PtZn (Pmmn) by HISS => mean atomic volume 14.5 Å^3/atom [observed: PtZn (P4/mmm): volume = 14.40 Å³/atom (diffraction)]
magnesium telluride (P4_2/mnm), +1% uniaxial deformation along [100], cell otherwise fixed by vdW-DF-C09 => calculated direct gap E_g,dir 2.467 eV [observed: unstrained MgTe (zincblende, F-43m): band gap = 3.4 eV (direct, low temperature)]
C18H12CuS12 (P-1), (010) biaxial strain, ε = +1.5% by r2SCAN+rVV10 => density of electronic states g(E) within roughly 0.4 eV on either side of the Fermi level 0.134 states/eV per atom, E(ε) − E(0) 0.617 meV per atom, mean in-plane stress σ_∥ (positive = tensile) 0.536 GPa
Pt3S3Se2Te (P3m1) by optPBE-vdW (remark: doubtful: it includes the strain energy of another functional's geometry) => formation energy 0.04 eV per atom